Simulation summary

At the r2SCAN level, famatinite-type In0.25Ga0.75N shows a density ρ of 6.370 g/cm^3, a mean nearest-neighbor separation of 1.979 angstrom, a unit cell dimension a of 4.636 angstrom, a lattice parameter c of 9.217 angstrom and a mean distance d_avg of the 4 nearest atoms from the N site of 2.007 angstrom.

According to r2SCAN, CrB-type calcium monosilicide (at 6 GPa) has a DOS near E_F (about ±0.2 eV) of 0.367 states/eV per atom, a direction-averaged Drude plasma frequency of 2.830 eV and a direction-averaged ρλ of 28.73 10⁻¹⁶ Ω m².

According to PET-OMAD-S (machine-learned potential), AlB2-type hafnium diboride (space group No. 191) (at 2.5 GPa) has an elastic tensor component C44 of 228.1 GPa, a Voigt-Reuss-Hill Poisson ratio ν_VRH of 0.149, a longitudinal acoustic velocity (polycrystalline average) of 6.695 km s⁻¹, an aggregate shear-wave velocity V_S of 4.299 km s⁻¹ and a Debye temperature Θ_D from the average sound velocity of 660.3 K. As measured, HfB2 (P6/mmm) at ambient pressure has a Poisson's ratio of 0.12 (298 K) and a Debye temperature of 499 K (calorimetric, low-temperature heat capacity).

According to r2SCAN, antifluorite dimagnesium stannide (space group No. 225) (+3% biaxial strain in the (001) plane, other dimensions held) (remark: without LO-TO splitting) has a top zone-centre optical mode of 218 cm-1. As measured, unstrained Mg2Sn (antifluorite, Fm-3m) has a highest zone-centre phonon of 221 cm⁻¹ (ceramic, 300 K, Raman spectroscopy).

At the PBE level, B2 AlIr (space group No. 221) (at 5 GPa) (remark: without LO-TO splitting) shows a top zone-centre optical mode of 292 cm-1.

According to r2SCAN, marcasite-type ruthenium diphosphide (space group No. 58) (remark: doubtful) has a direction-averaged hole mass m_h (harmonic mean) of 0.337 m_e.

At the GW (G0W0 from PBE) level, trigonal AlBaGeH (space group No. 156) shows a calculated bandgap energy of 1.13 eV.

According to PBEsol, CdCN2 (space group R-3m) has a unit cell dimension a of 3.535 angstrom, a lattice parameter c of 14.53 angstrom, a density ρ of 4.827 g/cm^3, a mean nearest-neighbor separation of 1.517 angstrom, a d_min(N–first shell) of 1.235 angstrom and a longest N bond length in the first coordination shell of 1.235 angstrom. As measured, it has a = 3.532, c = 14.555 Å (diffraction).

According to HSE06@PBE, rhombohedral potassium hexafluororuthenate(V) (space group No. 166) has a net magnetization of 0.38 Bohr magnetons per atom.

At the PBEsol level, alpha-ditantalum carbide (space group No. 164) (at 3 GPa) shows a phonon contribution to the basal-plane electrical resistivity at 300 K of 15.31 μΩ-cm, a c-axis resistivity due to electron-phonon scattering at 300 K of 12.48 μΩ-cm, an electron-phonon coupling constant λ of 0.177 and an average distance an electron travels between collisions at 300 K of 18.34 nm. As measured, Ta2C (P-3m1) at ambient pressure has a resistivity of 49 μΩ cm (293 K).

According to PBE+SOC, cubic caesium auride (space group No. 221) (+0.8% biaxial strain in the (110) plane) has a calculated bandgap energy of 0.81 eV. When unstrained CsAu (CsCl type, Pm-3m) is measured, the optical gap is 2.6 eV (298 K).

At the LAK level, tetragonal ordered Ge0.5Si0.5O2 (space group No. 82) shows a cell volume per atom of 15.4 A^3/atom.